Computed values

Compound	Space group	Theory	Average volume per atom [Å³ per atom]	experiment
CdF6GaLi	#163	r2SCAN	11.8	-
S6ScTb3	#5	r2SCAN	25.0	-
NY	#63	PBE	16.7	NY (Fm-3m): volume = 14.50 Å³/atom (diffraction)
O2PbSn	#74	r²SCAN+rVV10	18.6	-
MoNi2O6Sc	#1	r²SCAN+U	10.8	-
Rb2PdF5	P4/mmm	HSE06	20.2	-
NaNi3O5	#11	r²SCAN+U	9.5	-
AlZr2	#65	r2SCAN	20.5	-
LiS2Sb	#15	r²SCAN+rVV10	21.0	-
BiITe	#62	r²SCAN+rVV10	37.1	-
Bi5Rb4Se10	#2	r²SCAN+rVV10	32.7	-
Bi2ITe	#166	rev-vdW-DF2	37.9	-